DFT results

Ni5Pd2 (Ibam) by DFT (r2SCAN) -> volume per atom 12.2 Å^3/atom
Ca-Mg compound CaMg2 (P6_3/mmc, #194) by DFT (r2SCAN) -> volume per atom 28.3 Å^3/atom; vs experiment: volume = 28.74 Å³/atom (293 K, diffraction)
LaCoNi (P-6m2) by DFT (r2SCAN) -> volume per atom 19.4 Å^3/atom
Ta-Nb-Ru compound Ta5Nb4Ru (P4/mmm, #123) by DFT (r2SCAN) -> volume per atom 17.5 Å^3/atom
cadmium hexacyanoosmate(II) (P-31m, #162) by DFT (r2SCAN) -> volume per atom 15.5 Å^3/atom
silver gallium selenide (AgGa2Se4) (P-42m, #111) by r2SCAN+rVV10 -> volume per atom 24.9 Å^3/atom
Ti8C3As2N3 (P-3m1) by DFT (r2SCAN) -> volume per atom 11.3 Å^3/atom
LaAuBi (R-3m) by r2SCAN+rVV10 -> volume per atom 28.9 Å^3/atom